## BaCu14O8 (space group P3121, #152)
r2SCANh results
volume per atom: 14 Å³ per atom

## Sc4SbI5 (space group C2/m, #12)
DFT (PBEsol) results
volume per atom: 30 Å³ per atom

## MgCdZn2Te4 (space group I-42m, #121)
r2SCAN+rVV10 results
volume per atom: 31 Å³ per atom

## Ta13Nb2 (space group P42/mnm, #136)
DFT (r2SCAN) results
volume per atom: 18 Å³ per atom

## LuNbO3 (space group Amm2, #38)
r2SCAN+rVV10 results
volume per atom: 12 Å³ per atom

## MgZn2Al3Sb3Te3 (space group P21, #4)
r2SCANh results
volume per atom: 30 Å³ per atom

## low quartz (silica)
DFT (r2SCAN) results
volume per atom: 13 Å³ per atom
experiment: volume 12.55 Å³/atom (diffraction)

## KNN (space group R3, #146)
DFT (r2SCAN) results
volume per atom: 13 Å³ per atom

## KInGe3Si2 (space group Cmc21, #36)
DFT (r2SCAN) results
volume per atom: 23 Å³ per atom

## CdTe3 (space group C2/c, #15)
r2SCAN+rVV10 results
volume per atom: 34 Å³ per atom

## AgInAlOF5 (space group Imma, #74)
r2SCAN+rVV10 results
volume per atom: 15 Å³ per atom

## AgCuZnGaSe4 (space group I-4, #82)
r2SCAN+rVV10 results
volume per atom: 23 Å³ per atom